Within DFT (PBEsol), Au4Ca4AsP3 [#44] is found to have a bulk modulus B of 76 GPa.
SrSiN2 [#122] was studied in HSE06+BSE, where its binding energy of the first direct exciton equals 0.486 eV, its lowest dipole-allowed exciton energy equals 4.305 eV and its refractive index at 589 nm including excitonic effects equals 2.287.
As measured, unstrained Se (P3121) has a volume of 26.10 Å³/atom (diffraction). Within rev-vdW-DF2, trigonal elemental selenium [#152] (+1.5% biaxial strain in the (0001) plane) is found to have a cell volume per atom of 25.8 Å³ per atom.
Within DFT (r2SCAN), AlGa3PAs3 [#25] (-3% biaxial strain in the (001) plane) is found to have a distance from Ga to its farthest first-shell neighbor of 2.420 Å and an out-of-plane strain ε⊥ for the (001) orientation of 2.607 %.
Within DFT (r2SCAN), RhKF6 [#148] is found to have a magnetic moment per atom of 0.25 μ_B/atom.
Within GW (G₀W₀@r²SCAN), CaPb3Te4 [#65] is found to have a theoretical energy band gap of 1.33 eV.
RbCsSc2S4 [P-6m2] was studied in MN12-SX, where its theoretical energy band gap equals 2.71 eV.
Within DFT (r2SCAN), Ga2NP [#156] (+2.4% biaxial strain in the (10-10) plane, other dimensions held) (remark: doubtful) is found to have an EPC constant λ of 0.134 and an electron MFP at 300 K of 31.64 nm.